| formula | space group | system | observed | theory | mean atomic volume [A^3/atom] |
|---|---|---|---|---|---|
| anatase HfO2 | - | - | HfO2 (P21/c): volume 11.53 Å³/atom (diffraction) | PBE | 14.2 |
| HfZr3O8 | P-4m2 | -1% [110] uniaxial strain | - | PBEsol | 11.0 |
| GaAlAsSb | R3m | (0001) in-plane biaxial strain of -1.5% | - | PET-MAD-S 1.6 (machine-learned potential) | 25.3 |
| ScInGa2O6 | P3m1 | - | - | PBE | 12.1 |
| Co5Pt2Cu | P3m1 | (0001) in-plane biaxial strain of +1% | - | PET-OMat-S (machine-learned potential) | 12.7 |
| Cs2PbO3 | Cmc2_1 | -1% [001] uniaxial strain | - | PET-MAD-S 1.6 (machine-learned potential) | 22.5 |
| AlZrTaC3 | C2 | - | - | PBE | 11.4 |
| WMo2ReS8 | Imm2 | - | - | optB88-vdW | 18.2 |
| AuAg3 | P-6m2 | - | - | MACE-MPA-0 (machine-learned potential) | 18.0 |
| HgS | P6_3mc | at a pressure of 12 GPa | HgS (F-43m) at ambient pressure: volume 25.05 Å³/atom (diffraction) | PET-OMat-S (machine-learned potential) | 22.9 |
| Ge3Si3N8 | R3 | +1.5% biaxial strain in the (0001) plane | - | PET-OMat-S (machine-learned potential) | 10.9 |
| Cu4In3AlO8 | C2/m | (001) in-plane biaxial strain of +0.75% | - | PBEsol | 12.8 |
| In6PAs4Sb | R3 | +1% [1-100] uniaxial strain | - | MACE-MPA-0 (machine-learned potential) | 30.1 |
| SrZrZn4Sb4 | P2/m | +3% biaxial strain in the (001) plane | - | PBEsol | 24.5 |
| n = 2 Ruddlesden–Popper Sr3Ti2O7 | - | (001) in-plane biaxial strain of +2% | unstrained Sr3Ti2O7 (I4/mmm): volume 12.92 Å³/atom (diffraction) | AM05 | 13.2 |
| SiSbAsO7 | P6_3 | - | - | SevenNet-l3i5 (machine-learned potential) | 14.4 |